First-principles data

cubic perovskite lead hafnate, started as Pmmm / DFT (r2SCAN) / theoretical Eg^dir 2.905 eV [measured: PbHfO3 (perovskite, Pbam): band gap = 3.4 eV (optical measurement)]
BaO₆PbSn₂ (Amm2), -4.5% biaxial strain in the (100) plane / HSE06@PBE / theoretical Eg^dir 4.172 eV